First-principles data

Q: What does r²SCAN give for LiScTe2 [P3m1]?
A: The formation energy is -1.37 eV/atom.

Q: What does MACE-MPA-0 (machine-learned potential) give for tetragonal La3SnC (lanthanum tin carbide) [I4mm, No. 107] (remark: doubtful: it relaxed to a cell whose proportions differ from the given one's by over 8%)?
A: The formation energy is -0.34 eV/atom.

Q: What does HSE give for GaAl2As2Sb [Imm2] (+3.6% biaxial strain in the (010) plane, other dimensions held)?
A: The calculated smallest direct gap is 1.332 eV.

Q: What does GGA-PBEsol give for rhombohedral SrMg2Zn2Ga2 intermetallic [R-3m, No. 166]?
A: The bulk modulus is 51 GPa.

Q: What does GGA-PBEsol give for hexagonal SrAl intermetallic [P63/mmc, No. 194]?
A: The volume is 35.8 Å³/atom.

Q: What does GGA-PBEsol give for trigonal SrZn2N2 (strontium zinc nitride) [P-3m1, No. 164]?
A: The volume is 13.2 Å³/atom.

Task: estimate the r²SCAN result for hexagonal Mg4Ta2O9 (magnesium tantalum oxide) [P63/m, No. 176] (remark: without LO-TO splitting).
Answer: highest zone-center phonon frequency 840 cm-1
In the lab, Mg4Ta2O9 (P-3c1) shows a highest zone-centre phonon of 823 cm⁻¹ (powder, 84 K, Raman scattering).

Task: estimate the r²SCAN result for Li4Pd4Ge [I4/mmm].
Answer: lowest optical phonon at the zone centre (negative if imaginary) 86.80 cm⁻¹

Task: estimate the GGA-PBEsol result for Pb2SeTe [Pmm2] (+1.6% uniaxial strain along [010]).
Answer: energy relative to the unstrained cell 2.856 meV/atom and uniaxial stress, positive in tension 1.780 GPa

Q: What does HSE give for trigonal InGaAlAs3 (indium gallium aluminum arsenide) [P3m1, No. 156]?
A: The calculated smallest direct gap is 1.026 eV.

Task: estimate the r²SCAN result for cubic Cs2CaMgF6 (cesium calcium magnesium fluoride) [Fm-3m, No. 225].
Answer: density 4.518 g/cm³, mean distance to the nearest neighbour 2.274 Å, lattice constant a 8.676 Å and mean distance from the Cs site to its 12 nearest neighbours 3.070 Å

Task: estimate the GGA-PBEsol result for Au8MnCu3 [C2/m].
Answer: volume 15.4 Å³/atom